Computed values

r²SCAN+U gives CoCu$_{7}$La$_{8}$O$_{24}$ (#221) a theoretical band gap of 0.00 eV. GW (G0W0 from r²SCAN) gives Ga2SiS (I-42d) (start: r²SCAN) a theoretical band gap of 2.29 eV. evGW0 predicts that CdMg$_{4}$Te$_{5}$ (#156) has a theoretical band gap of 3.12 eV. r2SCAN gives Ag2S2O7 (P-1) a theoretical band gap of 3.00 eV. HSE06 with spin-orbit coupling predicts that Al$_{2}$S$_{8}$Zn$_{5}$ (#119) has a theoretical band gap of 3.61 eV. HSE06 gives Ag2ZnSnS4 (I-4) a theoretical band gap of 1.69 eV. HSE06 gives Cr$_{3}$KS$_{5}$ (#12) a theoretical band gap of 1.89 eV. HSE06 predicts that AlGa$_{2}$Te$_{3}$ (#12) has a theoretical band gap of 1.91 eV. HSE06 predicts that B$_{2}$CaGeO$_{6}$ (#148) has a theoretical band gap of 6.66 eV. HSE06 predicts that Bi$_{2}$Ca$_{2}$Te$_{5}$ (#164) has a theoretical band gap of 1.31 eV. r2SCAN predicts that CaFe$_{4}$Mn$_{4}$O$_{24}$Ra$_{7}$ (#160) has a theoretical band gap of 0.00 eV. HSE06 gives SrMg3SnN4 (Cm) a theoretical band gap of 2.09 eV. HSE06 gives Ca$_{2}$LaNSn (#123) a theoretical band gap of 0.00 eV. r²SCAN+U predicts that Bi$_{28}$Mo$_{2}$O$_{47}$ (#1) has a theoretical band gap of 2.29 eV. In the lab, CdIn2Se4 (P-42m) shows a band gap of 1.55 eV (photocurrent spectral response in a photoelectrochemical cell). HSE06 gives CdIn$_{2}$Se$_{4}$ (#121) a theoretical band gap of 1.66 eV. HSE06 predicts that CuNd₅Te₄ (I4/m) (remark: 4f levels left out) has a theoretical band gap of 0.00 eV. G0W0 with spin-orbit coupling predicts that Cs$_{2}$HfLi$_{2}$Se$_{4}$ (#21) has a theoretical band gap of 4.37 eV. HSE06 predicts that Ag4TeS5 (P-1) has a theoretical band gap of 1.30 eV. r2SCAN predicts that CoAl6Si2 (P-62m) has a theoretical band gap of 0.00 eV. DD-r²SCANH with spin-orbit coupling predicts that CsN$_{2}$Nb (#227) has a theoretical band gap of 2.89 eV. r2SCAN predicts that Hf2TiN2 (Immm) has a theoretical band gap of 0.00 eV. HSEsol gives Cu2InAlTe4 (I-4) a theoretical band gap of 1.58 eV. r2SCAN gives Ca$_{2}$Ir$_{3}$Mn (#166) a theoretical band gap of 0.00 eV. HSE06 gives Bi6WO12 (R-3) a theoretical band gap of 3.34 eV.